Fe₃MnPtNi (space group P3m1, No. 156); MACE-MPA-0 (machine-learned potential); formation energy from the elements: 0.0 eV atom⁻¹
Pb₂GeSTe₂ (space group P3m1, No. 156); PET-MAD-S 1.6 (machine-learned potential); formation energy from the elements: -0.4 eV atom⁻¹
ordered SnS₀.₈₇₅Se₀.₁₂₅ (space group Fmm2, No. 42); r²SCAN+rVV10 (remark: doubtful: it includes the strain energy of another functional's geometry); formation energy from the elements: -0.5 eV atom⁻¹
Sn4S5Se3 (space group Cm); SCAN (remark: doubtful: it includes the strain energy of another functional's geometry); formation energy from the elements: -0.4 eV atom⁻¹
tetragonal HfO₂; r2SCAN (remark: doubtful: it includes the strain energy of another functional's geometry); formation energy from the elements: -3.8 eV atom⁻¹ [measured: HfO2 (monoclinic, P21/c): formation enthalpy -3.9547 eV/atom (298 K)]
Na₂Mg₂CTe (space group Pmm2, No. 25); PBEsol; formation energy from the elements: 0.1 eV atom⁻¹
TiTaAl₆ (space group C2/m, No. 12); optB88-vdW; formation energy from the elements: -0.4 eV atom⁻¹
zinc blende MgS; SCAN; formation energy from the elements: -1.7 eV atom⁻¹ [measured: MgS (Fm-3m): formation enthalpy -346 kJ/mol (298.15 K)]
BaSrHfNbO6 (space group Pmmm); MACE-MPA-0 (machine-learned potential); formation energy from the elements: -3.2 eV atom⁻¹
SrPbNd4O8 (space group Amm2); PBE; formation energy from the elements: -2.9 eV atom⁻¹
CrN (space group P6₃/mmc, No. 194); PET-OMat-S (machine-learned potential); formation energy from the elements: -0.6 eV atom⁻¹ [measured: CrN (Fm-3m): formation enthalpy -29.8 kcal/mol (298 K)]
TaSi₂ (space group P6/mmm, No. 191); PBEsol; formation energy from the elements: -0.1 eV atom⁻¹ [measured: TaSi2 (P6222): formation enthalpy -119.2 kJ/mol (298 K)]
Al₃V₃N₈ (space group Pm, No. 6); r2SCAN (remark: doubtful: it includes the strain energy of another functional's geometry); formation energy from the elements: -1.0 eV atom⁻¹
ZrTaSi2 (space group Pmc21); PET-OMat-S (machine-learned potential); formation energy from the elements: -0.7 eV atom⁻¹
KNbO₃ (space group P4mm, No. 99); MACE-MPA-0 (machine-learned potential); formation energy from the elements: -2.6 eV atom⁻¹ [measured: KNbO3 (orthorhombic perovskite, Amm2): formation enthalpy -1336 kJ/mol (powder, 298 K, oxide melt solution calorimetry with thermochemical cycle)]
KInOSe (space group Pmm2, No. 25); LDA; formation energy from the elements: -1.2 eV atom⁻¹
Sc4In3N7 (space group Cm); PBE (remark: doubtful: it includes the strain energy of another functional's geometry); formation energy from the elements: -0.9 eV atom⁻¹
Ti₃C₂ MXene (space group P6₃/mmc, No. 194); PBE; formation energy from the elements: -0.8 eV atom⁻¹
Pb2V2Te5 (space group P-3m1); rVV10; formation energy from the elements: -0.2 eV atom⁻¹
YAlO₃ (space group R32, No. 155); PBE (remark: doubtful: it includes the strain energy of another functional's geometry); formation energy from the elements: -3.1 eV atom⁻¹ [measured: YAlO3 (perovskite, Pnma): formation enthalpy -3.7589 eV/atom (298 K)]
TaNb₃S₄Se₄ (space group P3m1, No. 156); PBE+D3(BJ); formation energy from the elements: -1.0 eV atom⁻¹
ScCu₂AlO₄ (space group P2/m, No. 10); vdW-DF-C09; formation energy from the elements: -2.3 eV atom⁻¹
WTi₃Se₅Te₃ (space group P3m1, No. 156); PBE (remark: doubtful: it includes the strain energy of another functional's geometry); formation energy from the elements: -0.7 eV atom⁻¹
ErNbO₄ (space group I4̄m2, No. 119); PBEsol; formation energy from the elements: -3.0 eV atom⁻¹
Mg₂HgIn₂Si (space group Pm, No. 6); LDA; formation energy from the elements: -0.1 eV atom⁻¹
BaSr2V6O18 (space group C222); PBE+U; formation energy from the elements: -2.7 eV atom⁻¹
ordered Si₀.₅Ge₀.₅O₂ (space group P4̄2₁m, No. 113); PBE; formation energy from the elements: -2.1 eV atom⁻¹
NbZr₂CN₂ (space group I4mm, No. 107); PBE; formation energy from the elements: -1.3 eV atom⁻¹
Co₄Pd₃Ni (space group Amm2, No. 38); PET-OMat-S (machine-learned potential); formation energy from the elements: 0.1 eV atom⁻¹
Eu3Co5Ni3Zn4 (space group P63mc); PBE+U; formation energy from the elements: 0.0 eV atom⁻¹
ordered Sn₀.₂₅Ge₀.₇₅Te (space group Cmmm, No. 65); PBE; formation energy from the elements: -0.1 eV atom⁻¹
ScAg₂Al (space group Fm3̄m, No. 225); WC; formation energy from the elements: -0.4 eV atom⁻¹